DFT results

Ag3Al4 (space group C2/m), (100) surface, 5.7 Å film; DFT (PBEsol); vacuum work function 4.22 eV
MnBi (manganese bismuth) (space group P63/mmc), (10-10) slab, 14.9-Å-thick slab; rev-vdW-DF2; vacuum work function 4.52 eV
WSSe, neutral S-on-W antisite in a sheet, 36-atom cell; DFT (PBE) (remark: doubtful); vacuum work function 5.02 eV
1T-niobium disulfide (space group P-3m1), two-dimensional structure, 1-layer slab; r2SCAN meta-GGA; vacuum work function 5.39 eV
(0001)-oriented Zr3N2 surface (space group R-3c), 5.2-Å-thick slab; DFT (PBE); vacuum work function 4.03 eV
(110)-oriented face-centered cubic hafnium surface, 14.0-Å-thick slab; optB86b-vdW; vacuum work function 3.52 eV; vs experimental value: Hf (P63/mmc): work function = 3.9 eV (commercially pure, 0.2-3% Zr)
(001)-oriented B20 nickel monosilicide surface, 11.2-Å-thick slab; r2SCAN+rVV10; vacuum work function 4.84 eV; vs experimental value: NiSi (Pnma): work function = 4.84 eV (approximate value)
Ag2CuSn (space group Pmn21), (100) surface, 9.5 Å film; r2SCAN meta-GGA; vacuum work function 4.50 eV
Ge (germanium) (space group P63/mmc), (0001) slab, 17.4-Å-thick slab; WC; vacuum work function 4.14 eV; vs experimental value: Ge (Fd-3m): work function = 4.83 eV (contact potential difference)
HfTiGe2Si2 (space group C2), (100) surface, 6.5 Å film; DFT (PBE); vacuum work function 4.14 eV
Li5Sn2 (space group R-3m), (0001) surface, 13.2 Å film; DFT (PBE); vacuum work function 3.43 eV
TaSSe (space group P63mc), two-dimensional structure, N = 4 layers; SCAN (remark: doubtful); vacuum work function 5.66 eV
TiMoAl4 (space group P2/m), (100) surface, 12.2 Å film; DFT (PBE); vacuum work function 4.14 eV
PtGe2 (platinum digermanide) (space group Pnnm), (010) slab, 15.5-Å-thick slab; optB88-vdW; vacuum work function 4.63 eV
WGe2 (tungsten digermanide) (space group I4/mmm), (001) slab, 12.4-Å-thick slab; DFT (PBE); vacuum work function 4.46 eV
(111)-oriented L12 Pt3Zn surface (space group Pm-3m), 4.5-Å-thick slab; r2SCAN+rVV10; vacuum work function 5.36 eV
WSTe (space group R3m), two-dimensional structure, N = 3 layers; rev-vdW-DF2 (remark: doubtful); vacuum work function 5.82 eV
(001)-oriented Hf2Au surface (space group I4/mmm), 17.3-Å-thick slab; r2SCAN meta-GGA; vacuum work function 4.15 eV
Nb (niobium), (110) slab, 7.0-Å-thick slab; DFT (PBE); vacuum work function 4.58 eV; vs experimental value: work function = 4.96 eV (single crystal, (110) face, Kelvin probe force spectroscopy)
Nb3VC2 (space group P3m1), (11-20) surface, 4.6 Å film; HSE06 hybrid DFT; vacuum work function 3.35 eV
TaNb (space group Cmme), (010) surface, 4.7 Å film; DFT (PBE); vacuum work function 4.50 eV
AgAl3, (100) slab, ~10 Å thick ({111} of the parent cubic lattice), outermost Al replaced by Mg; DFT (PBE); vacuum work function 3.86 eV
(110)-oriented AgCuNiSn surface (space group F-43m), 6.5-Å-thick slab; DFT (PBEsol); vacuum work function 4.65 eV
(110)-oriented TiRu2Cu surface (space group P4/mmm), 8.7-Å-thick slab; DFT (PBEsol); vacuum work function 4.57 eV
LiZnP (lithium zinc phosphide), (110) slab, thickness ~8 Å, Hg replacing the outermost Li atoms; DFT (PBEsol); vacuum work function 4.95 eV
(11-20)-oriented WSiC2 surface (space group R3m), 9.3-Å-thick slab; DFT (PBEsol); vacuum work function 4.73 eV
TaSi2 (tantalum disilicide) (space group I4/mmm), (001) slab, 8.2-Å-thick slab; DFT (PBEsol); vacuum work function 4.19 eV; vs experimental value: TaSi2 (P6222): work function = 4.71 eV (298 K)
Ta3Te4S2, two-dimensional structure; DFT-LDA; vacuum work function 4.70 eV
(110)-oriented MnPtAs surface (space group F-43m), 8.4-Å-thick slab; DFT (PBEsol); vacuum work function 4.61 eV
RhPd, (110) slab, thickness ≈ 8 Å, indexed as {100} in the underlying cubic cell; DFT (PBE); vacuum work function 5.09 eV
TiNiSi2, (100) slab, ≈8-Å-thick layer, indices in the ordered crystal's lattice basis; DFT (PBE); vacuum work function 4.29 eV
BiTaS4 (space group Cm), sheet, 4 layers; PBE+D3(BJ); vacuum work function 6.11 eV